Simulation summary

## Pb<sub>5</sub>S<sub>2</sub>Se<sub>3</sub> [I4/mmm]
DFT-PBEsol results
bulk modulus K: 56 GPa

## Fr3CsBr4Cl4 [Amm2]
DFT-PBEsol results
conduction-band effective mass: 1.06 m_0

## SnGe3C2 [P3m1]
DFT-r2SCAN results
average volume per atom: 17.0 A^3/atom

## AgPdZrMg [F-43m]
DFT-PBEsol results
Debye temperature derived from elastic moduli: 270.9 K

## B2Al2NP3 [C2]
MS1 results
enthalpy of formation: -0.49 eV per atom

## Zn<sub>3</sub>HgMg<sub>2</sub>S<sub>6</sub> [P3m1]
DFT-r2SCAN results
hole conductivity effective mass (directional harmonic mean): 0.589 m_0

## GaSe [C2/m]
r²SCAN+D3(BJ) results
average volume per atom: 24.7 A^3/atom
experiment: GaSe (P63/mmc): volume 24.13 Å³/atom (diffraction)

## IrNaF<sub>6</sub> [R-3], ε_[1-100] = -1.5%, uniaxial
DFT-PBEsol results
DOS near E<sub>F</sub> (about ±0.2 eV): 0.956 states/eV per atom
spin polarization near E<sub>F</sub>: -100 %
highest spin magnetic moment among all atomic sites: 0.994 μ_B
strain energy: 0.006 meV/atom
stress along the uniaxial loading direction (positive for tension): -0.085 GPa

## SnO [Pca2<sub>1</sub>]
DFT-HSE06 results
computed energy gap: 2.26 eV
experiment: SnO (P4/nmm): band gap 0.7 eV (indirect, optical absorption)

## AlGa<sub>3</sub>NAs<sub>3</sub> [Pmm2]
DFT-r2SCAN results
remark: without LO-TO splitting
highest-frequency Γ mode without LO–TO splitting: 451 cm-1

## Ba4AuGa [P4/mmm]
DFT-HSE06 results
bulk modulus K: 15 GPa

## SnMg<sub>2</sub>GeS<sub>6</sub> [R3]
SevenNet-l3i5 (machine-learned potential) results
bulk modulus K: 67 GPa

## AlInCu<sub>2</sub>Te<sub>4</sub> [I-4]
DFT-HSE06 results
remark: doubtful: it includes the strain energy of another functional's geometry
enthalpy of formation: -0.47 eV per atom

## VAu3Cu2 [P4/mmm]
DFT-PBEsol results
remark: not the ground state; doubtful
mass density: 14.74 g cm⁻³
mean NN distance: 2.705 angstrom
a: 2.775 angstrom
lattice constant c: 11.24 angstrom
mean distance d<sub>avg</sub> of the 12 nearest atoms from the Au site: 2.734 angstrom

## CdS [R3m], under biaxial strain of +1.5% in the (0001) plane
MACE-MPA-0 (machine-learned potential) results
remark: without LO-TO splitting
highest-frequency Γ mode without LO–TO splitting: 268 cm-1
experiment: CdS (F-43m): highest zone-centre phonon 246 cm⁻¹ (film, 4.1 nm, 100 K, in situ resonant Raman)

## HfGeO<sub>4</sub> [I4<sub>1</sub>/amd]
DFT-r2SCAN results
average volume per atom: 11.6 A^3/atom
experiment: HfGeO4 (I41/a): volume 10.34 Å³/atom (diffraction)

## AuAgY<sub>2</sub>Ca<sub>2</sub>Te<sub>6</sub> [Amm2]
r²SCAN+D3(BJ)-ATM results
enthalpy of formation: -1.34 eV per atom

## AlIn<sub>6</sub>As<sub>7</sub> [R3m]
DFT-r2SCAN results
average volume per atom: 27.6 A^3/atom

## VGaLi<sub>2</sub>O<sub>4</sub> [I-4]
DFT-PBEsol results
remark: doubtful
hole conductivity effective mass (directional harmonic mean): 4.426 m_0

## Sr<sub>2</sub>BaTe<sub>3</sub> [P-3m1]
DFT-r2SCAN results
a: 4.826 angstrom
lattice constant c: 11.84 angstrom
mass density: 4.836 g cm⁻³
mean NN distance: 3.395 angstrom

## Mg2Pb2SnS5 [R3m]
PET-MAD-S 1.6 (machine-learned potential) results
frequency of the lowest Γ-point optical mode (negative values denote imaginary frequencies): 35.55 cm-1

## γ-MoC, under biaxial strain of +2% in the (0001) plane, other dimensions fixed
HSE03 results
DOS near E<sub>F</sub> (about ±0.2 eV): 0.180 states/eV per atom
mean Fermi velocity ⟨v<sub>F</sub>⟩: 5.956 10⁵ m/s
strain energy: 22.63 meV/atom
average in-plane stress (tensile positive): 16.94 GPa

## Al<sub>3</sub>BN<sub>2</sub>P<sub>2</sub> [P-4m2]
DFT-r2SCAN results
a: 3.319 angstrom
lattice constant c: 9.327 angstrom
mass density: 2.937 g cm⁻³
mean NN distance: 1.956 angstrom

## CdZnBe<sub>2</sub>Se<sub>4</sub> [Pm]
DFT-PBEsol results
remark: without LO-TO splitting
highest-frequency Γ mode without LO–TO splitting: 530 cm-1